{"formula": "NaFe₂VS₄", "sg": "Cm", "case": "transition: Néel", "xc": "r2SCAN+rVV10 fit to orders, Monte Carlo", "T_N from exchange constants fitted to spin-configuration energies [K]": 108}
{"formula": "TiOCl", "sg": "Pmmn", "case": "transition: Néel", "xc": "r2SCAN+rVV10 fit to orders, Monte Carlo", "T_N from exchange constants fitted to spin-configuration energies [K]": 31}
{"formula": "Fe₂VO₅", "sg": "C2/c", "case": "transition: Néel", "xc": "r2SCAN+U fit to orders, Monte Carlo", "T_N from exchange constants fitted to spin-configuration energies [K]": 263}
{"formula": "PbMnCl₄", "sg": "I4₁/a", "xc": "r2SCAN+U fit to orders, Monte Carlo", "T_N from exchange constants fitted to spin-configuration energies [K]": 5}
{"formula": "Ruddlesden–Popper K₂NiF₄", "expt.": "Néel temperature = 97.2 K (single crystal, neutron scattering)", "xc": "r2SCAN+U fit to orders, Monte Carlo", "T_N from exchange constants fitted to spin-configuration energies [K]": 79}
{"formula": "Ruddlesden-Popper K₃Ni₂F₇", "xc": "r2SCAN+U fit to orders, Monte Carlo", "T_N from exchange constants fitted to spin-configuration energies [K]": 121}
{"formula": "CaMnO₃", "sg": "R3̄c", "case": "transition: Néel", "expt.": "CaMnO3 (perovskite, Pnma): Néel temperature = 123 K", "xc": "r2SCAN+U fit to orders, Monte Carlo", "T_N from exchange constants fitted to spin-configuration energies [K]": 75}
{"formula": "CsCoO2", "sg": "Pnma", "case": "transition: Néel", "expt.": "CsCoO2 (Cmce): Néel temperature = 423.7 K (by muon-spin relaxation)", "xc": "r2SCAN+U fit to orders, Monte Carlo", "T_N from exchange constants fitted to spin-configuration energies [K]": 783}
{"formula": "WCl3", "sg": "Pm-3m", "case": "transition: Néel", "xc": "r2SCAN+U+rVV10 fit to orders, Monte Carlo", "T_N from exchange constants fitted to spin-configuration energies [K]": 499}
{"formula": "KCoCl₃", "sg": "R3̄c", "xc": "r2SCAN+U fit to orders, Monte Carlo", "T_N from exchange constants fitted to spin-configuration energies [K]": 178}
{"formula": "RbCoO2", "sg": "I-42d", "xc": "r2SCAN+U+rVV10 fit to orders, Monte Carlo", "T_N from exchange constants fitted to spin-configuration energies [K]": 642}
{"formula": "NeFe₂F₆", "sg": "Fm3̄m", "xc": "r2SCAN+U fit to orders, Monte Carlo", "T_N from exchange constants fitted to spin-configuration energies [K]": 457}
{"formula": "TlCuFe₂S₄", "sg": "Fmm2", "case": "transition: Néel", "xc": "r2SCAN+rVV10 fit to orders, Monte Carlo", "T_N from exchange constants fitted to spin-configuration energies [K]": 800}
{"formula": "MnO2", "sg": "I4/m", "case": "transition: Néel", "expt.": "Néel temperature = 24.5 K (α, bulk)", "xc": "r2SCAN fit to orders, Monte Carlo", "T_N from exchange constants fitted to spin-configuration energies [K]": 95}
{"formula": "CoCrF₆", "sg": "P2₁/c", "case": "transition: Néel", "xc": "r2SCAN+U fit to orders, Monte Carlo", "T_N from exchange constants fitted to spin-configuration energies [K]": 229}
{"formula": "KMn4AsSe3", "sg": "Amm2", "case": "transition: Néel", "xc": "r2SCAN fit to orders, Monte Carlo", "T_N from exchange constants fitted to spin-configuration energies [K]": 454}